Simulation summary

| formula | symmetry | theory | mean atomic volume [A^3/atom] | measured |
|---|---|---|---|---|
| Ti5Nb5Mo2 | C2/m | r2SCAN meta-GGA | 17.2 | - |
| La2AuIn8 | P4/mmm | r2SCAN meta-GGA | 26.2 | - |
| Ta2Pt9Ag | P4/mmm | r2SCAN meta-GGA | 15.7 | - |
| CeCm2O6 | P-3m1, #164 | r2SCAN meta-GGA | 13.3 | - |
| CuSb2Xe4F20 | I-4 | r²SCAN+U+rVV10 | 17.6 | - |
| rock salt AgCl | Fm-3m, #225 | r2SCAN meta-GGA | 21.3 | volume = 21.33 Å³/atom (diffraction) |
| Ag2TeSeS2 | Cc, #9 | r²SCAN+rVV10 | 23.4 | - |
| Na2LaAcSe4 | P2/m | r²SCAN+rVV10 | 29.0 | - |
| Sn2GeF6 | P-1, #2 | r2SCAN meta-GGA | 17.7 | - |
| hafnium tin fluoride HfSnF6 | P2/c, #13 | r²SCAN+rVV10 | 13.3 | - |
| strontium magnesium nickel oxide SrMg30NiO32 | P4/mmm, #123 | r²SCAN+U | 9.6 | - |
| lanthanum yttrium arsenide La3YAs4 | Cmmm, #65 | r²SCAN+rVV10 | 28.2 | - |
| Ti5Ba6S15F | C2221, #20 | r2SCAN meta-GGA | 23.5 | - |
| Y2Ni2Cu3 intermetallic | C2/m, #12 | r2SCAN meta-GGA | 16.1 | - |
| TiFrPo2 | C2/c, #15 | r²SCAN+rVV10 | 44.0 | - |
| Nb2Co5Ir | Amm2 | r2SCAN meta-GGA | 12.7 | - |
| Sr3Cu2In3 intermetallic | C2/m, #12 | r2SCAN meta-GGA | 28.1 | - |
| C5H12ClNO | P21/c, #14 | r²SCAN+rVV10 | 8.0 | volume = 8.37 Å³/atom (103 K, diffraction) |
| Ir2FeGa intermetallic | Fm-3m, #225 | r2SCAN meta-GGA | 13.7 | - |
| C12H13CuN3O8 | P-1, #2 | r²SCAN+rVV10 | 9.2 | - |
| thallium thorium plutonium telluride Tl3Th2PuTe6 | C2/m, #12 | r²SCAN+rVV10 | 35.5 | - |
| Rb4NiSbCl12 | Cmmm | r²SCAN+U+rVV10 | 26.8 | - |
| LaScPd5Si2 | P4/mmm | r2SCAN meta-GGA | 17.3 | - |
| Co4Pt intermetallic | Imma, #74 | r2SCAN meta-GGA | 11.9 | - |
| Zr4Ga5Al intermetallic | P4/m, #83 | r2SCAN meta-GGA | 18.4 | - |
| MgSnS3O12 | R3c, #161 | r2SCAN meta-GGA | 13.9 | - |
| CaY5 intermetallic | Amm2, #38 | r2SCAN meta-GGA | 34.5 | - |
| Hf3ZrNi2 intermetallic | Cmcm, #63 | r2SCAN meta-GGA | 17.9 | - |
| yttrium indium silicide YInSi | Cmcm, #63 | r2SCAN meta-GGA | 22.8 | - |
| Sc2Rh4GaSn intermetallic | R-3m, #166 | r2SCAN meta-GGA | 15.6 | - |
| C16H13IOSe | P-1, #2 | r²SCAN+rVV10 | 10.8 | - |
| InGa2F9 | P321 | r2SCAN meta-GGA | 12.7 | - |